DFT results

HSE06 gives potassium copper chloride (K4CuCl5) (R3m) a calculated electronic band gap of 3.15 eV.
PBEsol predicts that lanthanum titanium phosphide (LaTiP2) (R-3m) has an elastic constant C13 of 83.41 GPa, an elastic constant C33 of 175.1 GPa, an elastic constant C44 of 87.29 GPa, a Poisson's ratio ν_H in the Hill approximation of 0.267, a longitudinal sound velocity v_l (polycrystalline) of 5.947 km s⁻¹ and a transverse elastic wave velocity in the polycrystal of 3.353 km s⁻¹.
B3LYP gives Na2MgHgF6 (R3) (R3 order with 77% unlike pairs) (remark: doubtful: it includes the strain energy of another functional's geometry) an energy measured from that of the R3 ordering with an unlike-pair fraction of 100% of 0.601 meV/atom.
rVV10 gives CH2ClI (Pna21) ((001) biaxial strain, ε = +0.5%) a volume per atom of 19.3 Å^3/atom. As measured, unstrained CH2ClI (Pna21) has a volume of 20.71 Å³/atom (180 K, diffraction).
r2SCAN+D3(BJ) gives CuNCO (P21/m) ((001) biaxial strain, ε = -0.75%) (remark: doubtful) a directional harmonic mean hole mass ⟨1/m_h*⟩⁻¹ of 1.542 mₑ.
r2SCAN predicts that MgNi4Ga3 intermetallic (R-3m) (at p = 2 GPa) has a lattice parameter a of 4.089 angstrom, a c lattice constant of 20.02 angstrom, a ρ_calc of 8.043 g cm⁻³, an average nearest-neighbour interatomic distance of 2.442 angstrom, a shortest Ga–neighbor distance in the first coordination shell of 2.381 angstrom and a maximum first-shell Ga–neighbour separation r_max of 2.939 angstrom.
r2SCAN+D3(BJ) predicts that β-mercury sulfide (F-43m) has a ρ_calc of 7.495 g cm⁻³, an average nearest-neighbour interatomic distance of 2.558 angstrom, a lattice parameter a of 5.908 angstrom and a shortest interatomic distance involving Hg of 2.558 angstrom. When it is measured, the density is 7.73 g/cm³ (cubic, black, 293 K) and a = 5.852 Å (β).
DD-PBE0 predicts that KTaO3 (potassium tantalate) (Pm-3m) ((110) in-plane biaxial strain of +2%, no out-of-plane cell relaxation) has a calculated direct gap E_g,dir of 4.091 eV. In experiments on unstrained KTaO3 (Pm-3m), the smallest direct gap is 4.35 eV (single crystal, spectroscopic ellipsometry).
HSE06 predicts that magnesium scandium aluminum telluride (MgScAlTe4) (I-4) has an electron band mass of 0.50 mₑ.
vdW-DF2 predicts that ZnPd3 (P63/mmc) has a DOS within ~0.2 eV of E_F of 0.948 states/eV per atom.
SCAN+rVV10 predicts that barium tantalum phosphide (BaTaP2) (R-3m) has a DOS within ~0.2 eV of E_F of 0.536 states/eV per atom and a Fermi velocity averaged over the Fermi surface of 4.411 10⁵ m/s.
HSE06 predicts that magnesium lead oxide (Mg6PbO8) (Fm-3m) has a calculated electronic band gap of 3.93 eV.
PET-OMAD-S (machine-learned potential) predicts that strontium scandium gold selenide (SrScAuSe3) (P21/m) has a Voigt–Reuss–Hill shear modulus of 24.17 GPa, an E_Hill of 62.29 GPa, a Poisson's ratio ν_H in the Hill approximation of 0.288, a longitudinal sound velocity v_l (polycrystalline) of 3.472 km s⁻¹, a transverse elastic wave velocity in the polycrystal of 1.894 km s⁻¹ and an elastic-constant Debye temperature T_D of 220.3 K.
PBEsol gives scandium yttrium aluminum oxide (ScYAl2O6) (P-3m1) a directional harmonic mean hole mass ⟨1/m_h*⟩⁻¹ of 1.143 mₑ, a Voigt–Reuss–Hill shear modulus of 94.38 GPa, an E_Hill of 243.8 GPa, an elastic constant C11 of 292.2 GPa and an elastic constant C12 of 134.6 GPa.
PBE0@PBE gives potassium silver arsenide (K3Ag3As2) (R-3m) a calculated direct gap E_g,dir of 2.451 eV.
optPBE-vdW predicts that Ga2AsBi (I-42d) has a bulk modulus K of 44 GPa.
PBEsol gives iron germanide (Fe4Ge) (I4/m) (parallel spins) a magnetization M of 1.64 μB/atom.
revTPSS gives Mg6Te5Se (C2/m) (shear strain of +2.4% between the [001] and [010] directions) a calculated electronic band gap of 0.64 eV.
PBEsol predicts that Y5ScSb6 (C2/m) (+1.5% biaxial strain in the (001) plane) has a DOS within ~0.4 eV of E_F of 0.180 states/eV per atom, a strain energy E_s of 3.345 meV/atom and a mean in-plane normal stress in the tension-positive convention of 1.297 GPa.
r2SCAN predicts that Pt7Ag intermetallic (Fm-3m) has a calculated electronic band gap of 0.00 eV.
PBEsol gives Fe5Co2Ni intermetallic (I4/mmm) ((001) biaxial strain, ε = -2%) a DOS within ~0.2 eV of E_F of 0.887 states/eV per atom, an electron spin polarization in an energy window around E_F of -63.49 %, a highest spin moment of any atom of 2.627 μ_B, a strain energy E_s of 5.726 meV/atom and a mean in-plane normal stress in the tension-positive convention of -3.764 GPa.
HSE06 predicts that silver thallium niobium oxide (Ag2TlNbO4) (I-42m) has a volume per atom of 17.4 Å^3/atom.
BEEF-vdW gives CeCdPO (R-3m) a magnetization M of 0.25 μB/atom.
r2SCAN predicts that Sn5C4O (R-3m) has a volume per atom of 14.0 Å^3/atom.
SevenNet-l3i5 (machine-learned potential) predicts that CrAu4Mg3 intermetallic (I4/mmm) (remark: not the ground state; doubtful: it relaxed to a cell whose proportions differ from the given one's by over 8%) has a volume per atom of 18.0 Å^3/atom.
HSE06 predicts that Ba2TlO3F (P4/nmm) (at the lattice parameters of Ba2InO3F) has an average nearest-neighbour interatomic distance of 2.318 angstrom and a mean distance d_avg of the 5 nearest atoms from the Tl site of 2.143 angstrom.
r2SCAN+rVV10 predicts that Mg2Ge2Se3Te3 (Cm) ((001) biaxial strain, ε = -1%) has a volume per atom of 26.7 Å^3/atom.
DD-r2SCANH predicts that NaCaInF6 (P3) has a calculated direct gap E_g,dir of 9.776 eV.
HSE06 gives Fe2In3 intermetallic (P-3m1) ((0001) biaxial strain, ε = +1%) a volume per atom of 20.4 Å^3/atom.
GFN1-xTB (tight binding) gives rock-salt PbTe (Fm-3m) an elastic-constant Debye temperature T_D of 247.2 K. As measured, it has a Debye temperature of 176.9 K (from elastic constants, ultrasonic pulse echo).
WC predicts that indium aluminum sulfide (InAlS3) (R3c) has a volume per atom of 19.3 Å^3/atom.
HSE06 gives RbCrTeO6 (P312) (at p = 5 GPa) a volume per atom of 14.4 Å^3/atom.